Calculated properties

ordered In$_{0.25}$Ga$_{0.75}$S [P3m1, no. 156], neutral indium vacancy defect, 32-atom cell, chemical potentials of the pure elements / PET-OMat-S+D3(BJ) (machine-learned potential) / defect formation energy: 3.22 eV
InAlAsSb [P3m1], neutral Sb-on-In antisite, 36-atom cell, from the pure elements / MACE-MPA-0 (machine-learned potential) / defect formation energy: 1.19 eV
ordered GaP$_{0.25}$As$_{0.75}$ [I$\bar{4}$2m, no. 121], neutral arsenic vacancy defect (site 2 of 2), 32-atom cell, chemical potentials of the pure elements / PBE / defect formation energy: 3.00 eV
Al2SeS [P-6m2], neutral S vacancy, under +1.5% of biaxial strain in the (0001) plane (on the ordered crystal's own axes), 32-atom cell, from the pure elements / SCAN (remark: doubtful: it includes the strain energy of another functional's geometry) / defect formation energy: 4.25 eV
HfZrTiN3 [P3m1], neutral Ti vacancy, 24-atom cell, from the pure elements / r2SCAN+SOC (remark: doubtful: it includes the strain energy of another functional's geometry) / defect formation energy: 2.93 eV
infinite-layer CaCuO$_2$, neutral calcium vacancy defect, 32-atom cell, chemical potentials of the pure elements / PBEsol / defect formation energy: 7.14 eV
MoP [P3m1], neutral Mo vacancy, 36-atom cell, P-rich / r2SCAN+rVV10 / defect formation energy: 0.99 eV
rock salt lithium fluoride, neutral lithium vacancy defect, 54-atom supercell, Li-rich conditions / PBEsol (remark: doubtful: it includes the strain energy of another functional's geometry) / defect formation energy: 6.92 eV
MoN (molybdenum mononitride) [P6$_3$/mmc, no. 194], neutral boron interstitial defect, 32-atom supercell, N-rich conditions / MACE-MPA-0 (machine-learned potential) / defect formation energy: 4.80 eV
ordered AlP$_{0.5}$As$_{0.5}$ [P3m1, no. 156], neutral phosphorus vacancy defect, 36-atom cell, chemical potentials of the pure elements / MACE-MPA-0 (machine-learned potential) / defect formation energy: 3.71 eV
TiTaNbC3 [P2/m], neutral Nb-on-Ta antisite, 24-atom cell, from the pure elements / PBE / defect formation energy: 0.15 eV
ordered H$_2$Cd$_{0.5}$Zn$_{0.5}$O$_2$ [P2/m, no. 10], neutral hydrogen vacancy defect (site 2 of 2), 30-atom cell, chemical potentials of the pure elements / MACE-MPA-0+D3(BJ) (machine-learned potential) / defect formation energy: 1.84 eV
LaAu2Si2 [I4/mmm], neutral Si-on-Au antisite, 25-atom cell, from the pure elements / PBE / defect formation energy: 1.50 eV
ordered Al$_{0.5}$Ga$_{0.5}$P [P$\bar{4}$m2, no. 115], neutral gallium antisite on the phosphorus site, 32-atom cell, chemical potentials of the pure elements / SevenNet-0+D3(BJ) (machine-learned potential) / defect formation energy: 1.86 eV
Ga2CO [P3m1], neutral Ga interstitial, 36-atom cell, from the pure elements / LDA (remark: doubtful: it includes the strain energy of another functional's geometry) / defect formation energy: 1.29 eV
monoclinic ZrO2 [P21/c], neutral O interstitial, 24-atom cell, Zr-rich / LDA (remark: doubtful: it includes the strain energy of another functional's geometry) / defect formation energy: 6.62 eV
InAl$_2$P$_3$ [Imm2, no. 44], neutral phosphorus vacancy defect (next to 3 Al and 1 In), 30-atom cell, chemical potentials of the pure elements / PBEsol / defect formation energy: 3.75 eV
Pd5TlAs [P4/mmm], neutral Tl vacancy, 28-atom cell, from the pure elements / PET-MAD-S 1.6 (machine-learned potential) / defect formation energy: 2.46 eV
hcp copper, neutral single vacancy, 36-atom cell, chemical potentials of the pure elements / r2SCAN (remark: doubtful) / defect formation energy: 1.05 eV; vs lab value: Cu (Fm-3m): vacancy formation energy = 1.26 eV (by positron annihilation)
ordered Ga$_{0.8}$Al$_{0.2}$P$_{0.2}$As$_{0.8}$ [P1, no. 1], neutral gallium vacancy defect (site 3 of 4), 30-atom cell, chemical potentials of the pure elements / PBE (remark: doubtful) / defect formation energy: 3.13 eV
HfZrCN [P3m1, no. 156], neutral carbon vacancy defect, 36-atom cell, chemical potentials of the pure elements / PBEsol / defect formation energy: 0.65 eV
TlGeI$_3$ [Cmcm, no. 63], neutral germanium antisite on the iodine site (site 2 of 2), 30-atom cell, chemical potentials of the pure elements / PBE (remark: doubtful) / defect formation energy: 2.81 eV
beta-Zr$_2$N$_2$S, neutral sulfur vacancy defect, 40-atom cell, chemical potentials of the pure elements / SevenNet-l3i5 (machine-learned potential) / defect formation energy: 3.32 eV
TiZrCN [P4/mmm, no. 123], neutral titanium vacancy defect, 32-atom cell, chemical potentials of the pure elements / r2SCAN / defect formation energy: 4.16 eV